We ran GFN1-xTB (tight binding) on GeSi5 in #119 (at p = 4 GPa) and found that its softest optical mode frequency at q = 0 (negative if unstable) is 87.86 cm-1.
When LiSbTe2 in #160 is calculated with HSE06@PBE, the calculated smallest direct gap is 0.936 eV.
We ran PBEsol on VMoZn6 in P4/mmm (+2.4% biaxial strain in the (100) plane, other dimensions held) and found that its calculated band gap is 0.00 eV.
Experiment gives unstrained CsGeI3 (R3m) a band gap of 1.63 eV. We ran r²SCAN on caesium germanium iodide in #160 ((11-20) biaxial strain, ε = +1%) and found that its calculated band gap is 1.32 eV.
We ran HSE06 on SbScSe2Te in #160 and found that its calculated band gap is 0.76 eV.
We ran PBEsol on O6SnSrTi2 in #38 and found that its volumetric mass density is 5.452 g/cm^3, its average distance from each atom to its closest neighbor is 1.974 Å, its length of lattice vector a is 7.747 Å, its b is 5.537 Å, its lattice parameter c is 5.652 Å and its mean Sn-site bond distance (CN = 12) is 2.812 Å.
We ran PBE on BaTiGe in P4/nmm and found that its DOS within ~0.2 eV of E_F is 1.406 states/eV per atom.
When Hf3O8Zr in #38 is calculated with PBEsol, the volume is 10.9 Å^3/atom.
Measurements on unstrained Fe3Ge (P63/mmc) find a volume of 12.21 Å³/atom (diffraction). When L12 Fe3Ge (-1% uniaxial strain parallel to [110]) is calculated with PET-OMat-S (machine-learned potential), the volume is 11.9 Å^3/atom.
When Pb7S4Se3 in R-3m (-1% uniaxial strain along [11-20]) is calculated with PBEsol (remark: doubtful: the gap is so narrow that the bands may be crossed or inverted), the calculated band gap is 0.08 eV.
We ran PBEsol on MnNi in #38 (+2% uniaxial strain parallel to [010]) and found that its d_max from Mn to its first coordination shell is 2.558 Å and its mean strain normal to the load axis is -0.487 %.
When Al3In4N8Y in #8 is calculated with PBE, the volume is 14.1 Å^3/atom.
Experimentally, NaAgO (I-4m2) has a volume of 17.37 Å³/atom (diffraction). We ran PBE on NaAgO in F-43m and found that its volume is 15.4 Å^3/atom.
We ran PET-MAD-S 1.6 (machine-learned potential) on CoGeNiSi in #26 (+3% uniaxial deformation along [100], cell otherwise fixed) and found that its strain-induced change in total energy is 6.371 meV/atom and its applied uniaxial stress (σ > 0 for tension) is 5.400 GPa.
We ran PBE+D3(BJ) on Mo2SSe2Te in #156 and found that its E_form is -0.63 eV/atom.
We ran PBEsol on CoCuSi2 in Pmc21 (+1% biaxial strain in the (001) plane) and found that its volume is 12.3 Å^3/atom.
We ran PBE on Nb3NiAl2C in Fd-3m and found that its maximum local spin moment is 0.000 μ_B.
When Cd3S2Se in P3m1 (-0.75% biaxial strain in the (0001) plane) is calculated with PBE, the volume is 26.9 Å^3/atom.
When Ga2GeO7Si in #8 is calculated with PBEsol, the electron effective mass is 0.32 m₀.
We ran r²SCAN on MgIr2Si in Fm-3m (remark: doubtful: the average over energy may be far from the value at the Fermi level itself, and can even change the other way) and found that its DOS within ~0.2 eV of E_F is 0.319 states/eV per atom and its mean Fermi speed is 3.594 10⁵ m/s.
When CoNiPdRu in #47 is calculated with PBE+D2, the DOS within ~0.2 eV of E_F is 1.248 states/eV per atom, the mean Fermi speed is 2.707 10⁵ m/s, the spin polarisation near the Fermi level is -21.74 % and the maximum local spin moment is 1.939 μ_B.
When HfO5W in #7 is calculated with PBE, the mean Hf-site bond distance (CN = 5) is 2.057 Å.
When Li5P3Zr in #15 is calculated with PET-OMat-S (machine-learned potential), the softest optical mode frequency at q = 0 (negative if unstable) is 114.2 cm-1.
When carborundum in #187 is calculated with LAK (remark: doubtful: it includes the strain energy of another functional's geometry), the structural energy difference relative to the P3m1 form is 1565 meV/atom.
When L-SbOF in Pnma is calculated with PBE+D3(BJ), the total (electronic + ionic) dielectric constant is 19.7.
Experimentally, ZnS (P63mc) has a volume of 19.81 Å³/atom (4-layer polytype, diffraction). We ran MACE-MPA-0 (machine-learned potential) on 4H-ZnS in P63mc (started as P63mc) and found that its volume is 20.2 Å^3/atom.
When AuCd2Pb2Pt in #22 is calculated with SevenNet-l3i5 (machine-learned potential), the K_0 is 52 GPa.
We ran HSE06@PBE on HfGeO4 in Cmmm (+3% biaxial strain in the (001) plane, other dimensions held) and found that its calculated band gap is 3.28 eV.
We ran LDA on AlCMn2Sc in #123 (magnetic ordering: ferromagnetic) (remark: doubtful: it includes the strain energy of another functional's geometry) and found that its E_form is -0.20 eV/atom.
When Ir2RhCoAl4 in P4/mmm is calculated with LDA, the DOS within ~0.2 eV of E_F is 0.321 states/eV per atom, the spin polarisation near the Fermi level is 9.76 % and the maximum local spin moment is 0.287 μ_B.
We ran HSE03 on Mg4As2Se in P-6m2 and found that its calculated band gap is 1.12 eV.
We ran PET-OMAD-S+D3(BJ) (machine-learned potential) on Hf4S2Se8Zr in #164 (at p = 1.5 GPa) and found that its volume is 21.4 Å^3/atom.